compound, space group, system, theory, remark, result, lab value
Hg1 Li2 S3 Se1 Si1, "Cm, #8", -, PBEsol, -, density 4.124 g/cm³; mean distance to the nearest neighbour 2.270 Å; lattice constant a 7.846 Å; lattice constant b 7.752 Å; lattice constant c 6.743 Å; β of the conventional cell 124.9 °, -
Cd1 Hg3 S4, "Pmm2, #25", -, LDA, doubtful: it includes the strain energy of another functional's geometry, energy relative to the I-42m order -0.864 meV/atom, -
Cs2SiF6, Fm-3m, -, r2SCAN, -, formation energy -3.43 eV/atom, formation enthalpy = -2801 kJ/mol (298 K)
Au3 Cu3 Pt2, "P2/m, #10", "P2/m ordered phase, 67% dissimilar pairs", PBEsol, doubtful: two programs disagree under PBEsol, refractive index at 193 nm 1.408, -
TaMoCo3Cu, R3m, -, WC, doubtful: the result may owe much to the strain of another method's geometry, density of states within about 0.2 eV of the Fermi level 1.635 states/eV per atom; spin polarisation near the Fermi level -30.76 %; largest spin moment on one atom 0.998 μB, -
Al3 Ba1 Cu6 Eu2, "C2/m, #12", "+3.6% equibiaxial strain in (010), other strain components zero", HSE06, -, magnetic moment 1.26 μB/atom, -
Ga1 Ni1 Pd1 Ti1, "F-43m, #216", -, vdW-DF3-opt1, -, volume 13.6 Å³/atom, -
Pb3Zn2SeTe4, R3m, -, PET-OMat-S (machine-learned potential), without LO-TO splitting, highest zone-center phonon 150 cm-1, -
Ga2 Ge1 Hf6, "P4/mmm, #123", -, MACE-MPA-0 (machine-learned potential), -, elastic constant C11 194.8 GPa; elastic constant C12 35.00 GPa; elastic constant C13 66.62 GPa; elastic constant C33 152.7 GPa; elastic constant C44 5.65 GPa, -
Al5 Sr4 Zn1, "Amm2, #38", -, SevenNet-0 (machine-learned potential), doubtful: it relaxed to a cell whose proportions differ from the given one's by over 8%, formation energy -0.22 eV/atom, -
C1 N1 Nb1 Zr1, "Pmma, #51", -, LDA, -, density of states within about 0.2 eV of the Fermi level 0.245 states/eV per atom, -
C7H4F2Se, P21/m, at 1 GPa, HLE17, -, electron effective mass 1.53 m_e, -
Mo1 N12 W1 Zr6, "Cm, #8", -, rSCAN, -, computed smallest direct gap 2.141 eV, -
Cd1 Hf1 In2 O6, "P-6m2, #187", -, PBEsol, -, formation energy -1.87 eV/atom, -
manganese aluminum boride MAB phase, -, +1.2% (100) biaxial strain, optPBE-vdW, -, volume 9.3 Å³/atom, unstrained Mn2AlB2 (Cmmm): volume = 9.35 Å³/atom (diffraction)
C2 Hf1 Zr1, "P3m1, #156", -, r2SCAN, -, computed band gap 0.00 eV, -
Al3 Ir1 Mo3 Pt1, "P3, #143", "P3 ordered phase, 58% dissimilar pairs", PBEsol, -, computed band gap 0.00 eV, -
Hg2 In1 Y2, "P4/mbm, #127", -, r2SCAN, -, formation energy -0.58 eV/atom, -
NbAu2, P6/mmm, -4.5% biaxial strain in the (11-20) plane, rev-vdW-DF2, -, "density of states within about 0.2 eV of the Fermi level 0.329 states/eV per atom; energy relative to the unstrained cell 96.23 meV/atom; mean in-plane stress, positive in tension -22.29 GPa", -
Zr3TaMn8, R3m, no spin, PBEsol, -, volume 13.5 Å³/atom, -
Be2Zn3Se5, R3m, -, r2SCAN, -, computed band gap 2.50 eV, -
Ge1 Pb1 Se4 Sr1, "Ama2, #40", strained +2.4% in shear between [100] and [010], HSE06, -, computed smallest direct gap 2.345 eV; median energy of the optical transitions 5.043 eV, -
Ag3 Ni4 W1, "I4/mmm, #139", -, r2SCAN, -, volume 13.6 Å³/atom, -
Ag1 Al1 Cu1 Lu1, "F-43m, #216", -, PBEsol, -, formation energy -0.32 eV/atom, -